Calculated properties

Within HSE, a (11-20) slab of Ta2NbWC2 (space group P3m1) (4.6 Å film) (remark: doubtful: it includes the strain energy of another functional's geometry) is found to have a surface energy per unit area of 3.64 J/m2.
Within BLYP, a (1 1 0) slab of Sr2IrGe (space group Amm2) (9.5 Å film) is found to have a mean density of states in a window of roughly ±0.2 eV centred on EF of 0.578 states/eV per atom.
Within TM, a neutral lithium interstitial defect (Li_i) in Pb4Cd3SnSe8 (space group Pm) (32-atom cell, from the pure elements) (remark: doubtful: it includes the strain energy of another functional's geometry) is found to have a defect formation enthalpy ΔHf of -0.47 eV.
AgInSeSO8 (space group Cm) was studied in MS2 (remark: doubtful: it includes the strain energy of another functional's geometry), where its enthalpy of formation equals -0.99 eV/atom.
Cu3AgSi2S2Se4 (space group P1) was studied in PET-OMAD-S (machine-learned potential), where its vt (polycrystal) equals 2.211 km/s and its Debye temperature derived from elastic moduli equals 272.9 K.
Within mBEEF, As substituting for S (site 4 of 4) in TaWS4 (space group R3m) (1 in 16) is found to have a mean density of states in a window of roughly ±0.4 eV centred on EF of 0.335 states/eV per atom.
An antimony substitutional on germanium (SbGe) in Zr2TiGeO8 (space group P2) (1 in 4) was studied in DFT-LDA (remark: doubtful: it includes the strain energy of another functional's geometry), where its substitution energy E_sub equals 1.47 eV.
La2PtPd5 (space group Pbam) was studied in r²SCAN, where its lattice parameter along the a axis equals 5.943 Å, its cell length b equals 11.89 Å and its unit-cell parameter c equals 4.206 Å.
Within GGA-PBEsol, A15 V3Ir (space group Pm-3n) is found to have a mean density of states in a window of roughly ±0.4 eV centred on EF of 0.810 states/eV per atom.
PtCu6 (space group R-3) was studied in GGA-PBEsol, where its mean density of states in a window of roughly ±0.4 eV centred on EF equals 0.325 states/eV per atom.
A (1 1 0) slab of Ti4NiZn (space group P4/mmm) (6.3 Å film) was studied in DFT-LDA, where its mean density of states in a window of roughly ±0.2 eV centred on EF equals 1.324 states/eV per atom, its electron spin polarization in an energy window around EF equals 12.15 % and its largest local magnetic moment (spin contribution) equals 0.872 μ_B.
BaSn2Te3 (space group Pmc2_1) was studied in LAK, where its computed maximum bandgap in the neighbourhood of the Fermi energy equals 0.837 eV and its computed ε(lowest unoccupied) − ε(highest occupied) equals 0.837 eV.
A silicon substitutional on germanium (SiGe) in La2Ni4GeP3 (space group P-4m2) (1 in 4) was studied in optB88-vdW, where its mean density of states in a window of roughly ±0.4 eV centred on EF equals 0.550 states/eV per atom.
Within HSE, a (11-20) slab of SrZn2F6 (space group P-31m) (5.3 Å film) is found to have a computed bandgap of 6.97 eV.
A slab cut parallel to the (10-10) plane of Mg3Y3Ir2Au (about 13 Å thick (on the ordered crystal's own axes)) was studied in TASK, where its mean density of states in a window of roughly ±0.2 eV centred on EF equals 0.546 states/eV per atom.
CuSn4 (space group P4/nbm) was studied in PET-OMat-S (machine-learned potential), where its lowest optical phonon frequency at Γ (imaginary shown as negative) equals 50.09 cm-1.
A rhodium substitutional on copper (RhCu) (site 2 of 2) in Cu2ZnGeTe4 (space group I-4) (1 in 8) was studied in SCAN+rVV10 (remark: doubtful: it includes the strain energy of another functional's geometry), where its substitution energy E_sub equals 0.55 eV.
A niobium substitutional on germanium (NbGe) in ilmenite-type zinc metagermanate (7.14% Nb) was studied in HSE, where its computed maximum bandgap in the neighbourhood of the Fermi energy equals 3.487 eV, its computed ε(lowest unoccupied) − ε(highest occupied) equals 0.989 eV, its M_tot per cell equals 1 μ_B and its largest local magnetic moment (spin contribution) equals 0.552 μ_B.
Within r²SCAN+rVV10, In2ZrF6 (space group P-3m1) is found to have an enthalpy of formation of -3.04 eV/atom.
Within r²SCAN, SmRu2Ge2 (space group I4/mmm) is found to have a mean density of states in a window of roughly ±0.2 eV centred on EF of 1.083 states/eV per atom, an electron spin polarization in an energy window around EF of 54.95 % and a largest local magnetic moment (spin contribution) of 5.542 μ_B.
Within GGA-PBEsol, a (11-20) slab of TiMoC (space group R3m) (9.1 Å film) is found to have a surface energy per unit area of 3.36 J/m2.
As measured, PtO2 (P-3m1) has a band gap of 1.8 eV (nanostructure, quoted from Jin et al.). An aluminum substitutional on platinum (AlPt) in β-platinum(IV) oxide (space group Pnnm) (1 in 8) was studied in r²SCAN+rVV10, where its computed maximum bandgap in the neighbourhood of the Fermi energy equals 0.719 eV and its computed ε(lowest unoccupied) − ε(highest occupied) equals 0.000 eV.
A neutral strontium monovacancy (VSr) in SrZn3Ga (space group I4mm) (25-atom cell, from the pure elements) was studied in GGA-PBEsol, where its defect formation enthalpy ΔHf equals 3.23 eV.
A neutral iridium monovacancy (VIr) (site 2 of 2) in Ir3CuAl4 (space group P4/mmm) (32-atom cell) was studied in r²SCAN, where its mean density of states in a window of roughly ±0.4 eV centred on EF equals 0.217 states/eV per atom.